Calculated properties

When a Si atom occupying an As lattice site in orthorhombic Ba₂CdAsBi (Cmc2₁, No. 36) (1 of 6 replaced) is calculated with r²SCAN, the lattice constant a is 4.782 Å, the lattice constant b is 17.77 Å, the lattice constant c is 8.587 Å, the mean distance from the doped site to its 2 nearest neighbours is 2.683 Å and the change in volume per atom is 0.173 %. When a Hf atom occupying a Ti lattice site in tetragonal TiMoCu (P4/nmm, No. 129) (1 of 8 replaced) is calculated with r²SCAN, the lattice constant a is 3.150 Å, the lattice constant c is 8.881 Å, the mean distance from the doped site to its 9 nearest neighbours is 2.745 Å and the change in volume per atom is 1.474 %. When a Ga atom occupying a Ru lattice site in L21 NbRu₂Al (1 of 16 replaced) is calculated with r²SCAN, the lattice constant a is 6.162 Å, the mean distance from the doped site to its 8 nearest neighbours is 2.701 Å and the change in volume per atom is 0.355 %. When MgCdZn2O4 (Cmmm) is calculated with HSE06, the lattice constant a is 6.215 Å, the lattice constant b is 8.740 Å and the lattice constant c is 3.083 Å. We ran r²SCAN on a Cr atom occupying a Mo lattice site in a sheet of molybdenum ditelluride (1 of 12 replaced) and found that its lattice constant a is 3.556 Å, its height between the outermost atoms is 3.597 Å, its mean distance from the doped site to its 6 nearest neighbours is 2.644 Å and its change in area per atom is -0.300 %. When PbO (Pnma) is calculated with r2SCAN+rVV10, the lattice constant a is 12.06 Å, the lattice constant b is 3.498 Å, the lattice constant c is 3.547 Å, the density is 9.907 g/cm³, the mean distance to the nearest neighbour is 2.225 Å and the mean spacing of the layers is 6.032 Å. As measured, PbO (litharge, α, P4/nmm) has a density of 9280 kg/m³, or 9.28 g/cm³. When a P atom occupying a Se lattice site (next to 3 Mo) in monoclinic NbMoS₃Se (Cm, No. 8) (1 of 6 replaced) is calculated with r2SCAN+D3(BJ), the lattice constant a is 12.28 Å, the lattice constant b is 3.293 Å, the lattice constant c is 11.39 Å, the mean distance from the doped site to its 3 nearest neighbours is 2.403 Å and the change in volume per atom is -1.150 %. When a Sc atom occupying an Y lattice site in cubic MgYCu₂ (Fm-3m, No. 225) (1 of 8 replaced) is calculated with r²SCAN, the lattice constant a is 6.585 Å, the mean distance from the doped site to its 8 nearest neighbours is 2.721 Å and the change in volume per atom is -1.404 %. When a Sb atom occupying an Al lattice site in tetragonal Pt₃Al (I4/mcm, No. 140) (1 of 8 replaced) is calculated with r²SCAN, the lattice constant a is 5.516 Å, the lattice constant c is 7.878 Å, the mean distance from the doped site to its 12 nearest neighbours is 2.822 Å and the change in volume per atom is 1.548 %. We ran r²SCAN on a Cd atom occupying a Sn lattice site in tetragonal Pd₅SnGe (P4/mmm, No. 123) (1 of 4 replaced) and found that its lattice constant a is 4.015 Å, its lattice constant c is 6.988 Å, its mean distance from the doped site to its 12 nearest neighbours is 2.851 Å and its change in volume per atom is -0.040 %. When hexagonal VCrIr₆ (P-6m2, No. 187) is calculated with r²SCAN, the lattice constant a is 5.410 Å and the lattice constant c is 4.301 Å. When rhombohedral Sr₂BiI (R-3m, No. 166) is calculated with HSE06, the lattice constant a is 4.925 Å, the lattice constant c is 23.72 Å, the density is 5.109 g/cm³, the mean distance to the nearest neighbour is 3.387 Å and the shortest distance between two atoms is 3.303 Å. When an Er atom occupying a Sc lattice site in thortveitite (scandium disilicate) (1 of 8 replaced) is calculated with GGA-PBEsol, the lattice constant a is 6.526 Å, the lattice constant b is 8.520 Å, the lattice constant c is 4.692 Å, the mean distance from the doped site to its 6 nearest neighbours is 2.253 Å and the change in volume per atom is 1.142 %. When hexagonal CaVB₄ (P6/mmm, No. 191) is calculated with r²SCAN, the lattice constant a is 3.042 Å, the lattice constant c is 7.240 Å, the density is 3.842 g/cm³, the mean distance to the nearest neighbour is 2.014 Å and the shortest distance between two atoms is 1.756 Å. We ran r²SCAN on Al substituting for Hg (site 1 of 3) in Hg5O4Br2 (Ibam) (1 in 20) and found that its lattice constant a is 6.168 Å, its lattice constant b is 12.02 Å, its lattice constant c is 11.78 Å, its mean distance from the doped site to its 4 nearest neighbours is 1.798 Å and its change in volume per atom is -0.743 %. When tetragonal CrSnO₄ (I-4m2, No. 119) is calculated with GGA-PBEsol, the lattice constant a is 3.783 Å and the lattice constant c is 10.15 Å. We ran r²SCAN on rhombohedral Al₂PAs (R-3m, No. 166) and found that its lattice constant a is 3.626 Å, its lattice constant c is 36.07 Å, its density is 3.878 g/cm³, its mean distance to the nearest neighbour is 2.553 Å and its shortest distance between two atoms is 2.516 Å. We ran r²SCAN on a vanadium substitutional in trigonal germanium (P-3m1, No. 164) (1 of 36 replaced) and found that its lattice constant a is 4.001 Å, its lattice constant c is 6.620 Å, its mean distance from the doped site to its 4 nearest neighbours is 2.482 Å and its change in volume per atom is 0.675 %. When Sc2Pd3Sn2 (R3m) is calculated with r²SCAN, the lattice constant a is 4.567 Å, the lattice constant c is 22.30 Å, the density is 7.996 g/cm³, the mean distance to the nearest neighbour is 2.755 Å and the shortest distance between two atoms is 2.712 Å. We ran r²SCAN on open-framework silicon (Si24) (Cmcm, No. 63) and found that its lattice constant a is 3.829 Å, its lattice constant b is 10.71 Å and its lattice constant c is 12.68 Å. Experiment gives Si (Cmcm) a = 3.818, b = 10.692, c = 12.637 Å (powder X-ray diffraction, on the paper's own axes). We ran r²SCAN on a B atom occupying a Cu lattice site (site 2 of 2) in orthorhombic copper selenophosphate (Pmn2₁, No. 31) (16.7% B doping) and found that its lattice constant a is 7.538 Å, its lattice constant b is 6.855 Å, its lattice constant c is 6.257 Å, its mean distance from the doped site to its 4 nearest neighbours is 2.082 Å and its change in volume per atom is -1.556 %. We ran r²SCAN on hexagonal MgCu₃Zn₂ (P6₃/mmc, No. 194) and found that its lattice constant a is 4.156 Å, its lattice constant c is 10.91 Å, its density is 7.036 g/cm³, its mean distance to the nearest neighbour is 2.513 Å and its shortest distance between two atoms is 2.439 Å. When monoclinic Sn₂Ge₅C (Pm, No. 6) is calculated with r²SCAN, the lattice constant a is 6.917 Å, the lattice constant b is 3.977 Å and the lattice constant c is 6.983 Å. We ran HSE06 on monoclinic magnesium sulphide (Cm, No. 8) and found that its lattice constant a is 6.958 Å, its lattice constant b is 4.017 Å, its lattice constant c is 9.994 Å, its density is 2.067 g/cm³, its mean distance to the nearest neighbour is 2.449 Å and its mean distance from S to its 4 nearest neighbours is 2.450 Å. Experiment gives MgS (cubic, Fm-3m) a density of 2.68 g/cm³ (298 K). We ran HSE06 on monoclinic RbLiZnO₂ (C2/m, No. 12) and found that its lattice constant a is 10.88 Å, its lattice constant b is 3.389 Å, its lattice constant c is 8.454 Å and its β of the conventional cell is 117.7 °. When tetragonal Y₃ZrRh₄ (P4/mmm, No. 123) is calculated with r²SCAN, the lattice constant a is 3.350 Å and the lattice constant c is 13.84 Å. When orthorhombic magnesium telluride (Cmc2₁, No. 36) is calculated with HSE06, the lattice constant a is 4.574 Å, the lattice constant b is 7.918 Å, the lattice constant c is 7.440 Å, the density is 3.744 g/cm³, the mean distance to the nearest neighbour is 2.795 Å and the mean distance from Te to its 4 nearest neighbours is 2.797 Å. Experiment gives MgTe (phase not stated) a density of 3.86 g/cm³. When tetragonal Sr₂Ti₂As₂OF₂ (I4/mmm, No. 139) is calculated with GGA-PBEsol, the lattice constant a is 4.004 Å and the lattice constant c is 19.33 Å. Experimentally, Sr2Ti2As2OF2 (I4/mmm) has a = 4.049 Å. We ran r²SCAN on a C atom occupying a P lattice site (site 3 of 5) in monoclinic Mo₈P₅ (Pm, No. 6) (1 of 10 replaced) and found that its lattice constant a is 6.436 Å, its lattice constant b is 3.221 Å, its lattice constant c is 9.323 Å, its mean distance from the doped site to its 7 nearest neighbours is 2.315 Å and its change in volume per atom is -1.998 %. We ran r²SCAN on cubic Nb₄SnSe₈ (F-43m, No. 216) and found that its lattice constant a is 10.65 Å. We ran r²SCAN on an Ag atom occupying a Ni lattice site in tetragonal BaNiSnGe₂ (I4mm, No. 107) (1 of 5 replaced) and found that its lattice constant a is 4.675 Å, its lattice constant c is 10.41 Å, its mean distance from the doped site to its 5 nearest neighbours is 2.766 Å and its change in volume per atom is 2.847 %. We ran r²SCAN on an As atom occupying a Se lattice site (site 3 of 3) in a sheet of In₄Se₃S (1 of 12 replaced) and found that its lattice constant a is 4.019 Å, its lattice constant b is 6.960 Å, its height between the outermost atoms is 5.373 Å, its mean distance from the doped site to its 3 nearest neighbours is 2.593 Å and its change in area per atom is 1.111 %.